orthorhombic AgMg2GaS4 (space group Pmn2_1) by HSE06 → volume 22.3 Å³/atom
L11 NiCu (space group R-3m), (01-12)-oriented surface by RPBE → adsorption energy of whole O2 in RPBE -0.97 eV
monoclinic CaAgZn (space group C2/m), (1 1 -2)-oriented surface by r2SCAN+rVV10 → work function 3.35 eV
trigonal CaHf2OsIr2 (space group P-3m1) by r²SCAN → energy of formation -0.64 eV/atom
MgZn7O8 (space group Cm) by HSEsol → density 5.47 g/cm³, energy above competing phases 13 meV/atom
cubic PtAu3Ga8 (space group Pm-3m), (1 1 0)-oriented surface by the study of adsorption in HSE06+D4 (starting from r2SCAN's structures) → adsorption energy of CO by HSE06+D4 -1.10 eV
monoclinic Ni15PdSi8O32 (space group C2/m), (1 1 -1)-oriented surface by r2SCAN+U → surface energy 1.64 J/m2
CaNi2As2 (space group I4/mmm) by r²SCAN → energy of formation -0.73 eV/atom
rhombohedral ordered Mg0.5Zn0.5O (space group R-3m) by HSE06 → calculated least direct gap 4.91 eV; vs experimental value: Mg0.5Zn0.5O (alloy, P63mc): band gap 4.5 eV (film)
monoclinic Rb2TeSe4 (space group C2/m) by r²SCAN → shear modulus 10 GPa, Young's modulus 25 GPa
Bi17In6AlO36 (space group P1) by DD-r2SCANH with spin-orbit coupling → excess of the least direct gap over the band gap by DD-r2SCANH 0.11 eV
ScAl2B6 (space group P6/mmm), (0001) surface by r2SCAN+rVV10 → surface energy 1.93 J/m2
Ruddlesden-Popper Ba2ZrO4 (space group I4/mmm), (0 0 1)-oriented surface by G₀W₀@r2SCAN, with the vacuum from r2SCAN → electron affinity by G0W0 at the most stable face -0.10 eV, ionisation energy by G0W0 at the most stable face 5.09 eV
pyrochlore yttrium dititanate by r²SCAN → depth of the self-trapped electron's level 1.44 eV, electron self-trapping energy 0.54 eV, depth of the level of an electron self-trapped on Ti 1.44 eV
orthorhombic La2MgO4 (space group Cmce) by the study of doping limits (r2SCAN, against HSE06's band edges) → n-type doping limit below the conduction-band bottom -0.18 eV, p-type doping limit above the valence-band top 0.72 eV
tetragonal Ba24SnGe7O40 (space group I-4m2) by r2SCANh → density 6.06 g/cm³, energy above competing phases 18 meV/atom
orthorhombic YHgCd2 (space group Cmcm), (0 0 1)-oriented surface by r²SCAN → surface energy 0.83 J/m2
hexagonal Nb2Mo3Ga3 (space group P6_3/mcm) by r²SCAN → energy of formation -0.04 eV/atom
orthorhombic InAsTe (space group Pnma), neutral In vacancy, In-rich by r2SCAN+rVV10 → defect formation energy 1.97 eV
rhombohedral Ba4TiRu3O12 (space group R-3m) by r²SCAN → net moment 0.00 μB/atom
Sn3O4 (space group P42/mbc) by r²SCAN → density 5.94 g/cm³, energy above competing phases 32 meV/atom, cohesive energy 4.55 eV/atom
orthorhombic Na2PdSe2 (space group Cmc2_1) by r²SCAN → bulk modulus 36 GPa
hexagonal RbNi2In9 (space group P6/mmm), (20-21)-oriented surface by r²SCAN → adsorption energy of whole H2 in r2SCAN -0.24 eV
orthorhombic CuTa2S4 (space group Pnma) by r2SCAN+D4 → bulk modulus 95 GPa
CaCuN (space group P42/mmc) by r²SCAN → net moment 0.00 μB/atom
vacancy-ordered double perovskite cesium hexabromostannate by r²SCAN → density 4.33 g/cm³, energy above competing phases -74 meV/atom, cohesive energy 2.85 eV/atom
C14 Laves phase YTc2 by r2SCAN+rVV10 → energy of formation -0.16 eV/atom
hexagonal antiperovskite Ba3SbN (space group P63/mmc) by HSE06 with spin-orbit coupling where it matters, averaged at 300 K, over all directions → mean hole mass in HSE06 0.32 mₑ
cubic Ti7ReCo16Ge8 (space group Fm-3m) by r²SCAN → largest atomic moment 1.30 μB, magnetisation 0.56 T, size of the spin polarisation at Fermi level 100 %, lead of parallel spins over the best other order 65 meV per magnetic atom
hexagonal SrGaSn (space group P6_3/mmc), (10-13)-oriented surface by PBEsol → surface energy 0.68 J/m2
wurtzite-stannite copper cadmium germanium sulfide, (0 1 0)-oriented surface by RPBE → adsorption energy of C by RPBE 4.27 eV
hexagonal ScMn6Si6 (space group P6/mmm) by r²SCAN → energy of formation -0.43 eV/atom